Simulation summary

- YZr2Rh (P4mm): DFT-LDA heat of formation -0.37 eV atom⁻¹
- LuY2Cu (P4/mmm), same cell size and shape as LaY2Cu: vdW-DF2 computed bandgap 0.00 eV
- SrCaLa2Rh (P4/mmm): DFT (PBEsol) lowest optical phonon frequency at Γ (imaginary shown as negative) 47.94 1/cm
- CdMg3O4 (P-4m2): optB88-vdW lowest optical phonon frequency at Γ (imaginary shown as negative) 88.53 1/cm
- cubic CdTe: DFT-LDA computed bandgap 0.41 eV; vs experiment: band gap = 1.44 eV
- AlB2P2As (I-4m2), under biaxial strain of +1.5% in the (100) plane: r2SCAN meta-GGA lattice parameter c 15.44 Å, crystal density 3.317 g cm⁻³, mean nearest-neighbour (NN) spacing 2.104 Å, minimum first-shell coordination distance d_min of Al 2.319 Å, maximum distance from Al to its first-shell neighbors 2.331 Å, out-of-plane strain normal to (100) -0.515 %
- LiRuF6 (P312), +2.4% biaxial strain in the (0001) plane: optB88-vdW+SOC maximum atom-resolved spin moment 2.049 μ_B, largest orbital moment magnitude on any atom 0.040 μ_B
- zinc blende InSb, uniaxially strained by +3.6% along [110], zero transverse strain: GAM elastic strain energy 8.049 meV atom⁻¹, σ (uniaxial, tension positive) 1.869 GPa
- Tl2HfBr6 (C2/m): r2SCAN meta-GGA average ε∞ 4.069, n∞ (orientational average) 2.017
- Mg4Cd2TeSe5 (P1), +2% uniaxial strain parallel to [001]: r2SCAN meta-GGA (remark: without LO-TO splitting) highest Γ-point phonon frequency 292 1/cm
- NbMoSSe3 (P3m1): optPBE-vdW lowest optical phonon frequency at Γ (imaginary shown as negative) 19.73 1/cm
- Pt8NiAg (P2/m): r2SCAN meta-GGA (remark: doubtful) heat of formation -0.01 eV atom⁻¹